r²SCAN predicts that aluminum arsenide has a K0 of 76 GPa. As measured, it has a bulk modulus of 75.3 GPa.
r²SCAN predicts that monoclinic tantalum diantimonide (C2/m, No. 12) has a K0 of 109 GPa. As measured, it has a bulk modulus of 131.2 GPa (monoclinic, third-order Birch-Murnaghan fit, high-pressure synchrotron XRD).
r²SCAN gives tetragonal LaNiN (P42/mmc, No. 131) a K0 of 132 GPa.
r²SCAN gives hexagonal Nb2Co3Ga (P63/mmc, No. 194) a K0 of 188 GPa.
r²SCAN gives La3Te4 (I-43d) a K0 of 54 GPa. In the lab, it shows a bulk modulus of 50 GPa (experimental value quoted in Table 1).
r²SCAN predicts that cubic polonium dioxide (Fm-3m, No. 225) has a K0 of 185 GPa.
r²SCAN predicts that orthorhombic Th2B2C3 (Pnnm, No. 58) has a K0 of 165 GPa.
r²SCAN+U predicts that fluorite-type manganese(II) fluoride has a K0 of 116 GPa. Measurements on MnF2 (P42/mnm) find a bulk modulus of 86 GPa.
r²SCAN+U predicts that tetragonal Ga2VO4 (P4122, No. 91) has a K0 of 202 GPa.
r²SCAN+rVV10 gives rhombohedral ZnAl4As4Se (R3m, No. 160) a K0 of 75 GPa.
r²SCAN predicts that tetragonal perovskite PbVO3 has a K0 of 65 GPa.
r²SCAN predicts that tetragonal ZnIn2SiAs4 (I-42m, No. 121) has a K0 of 65 GPa.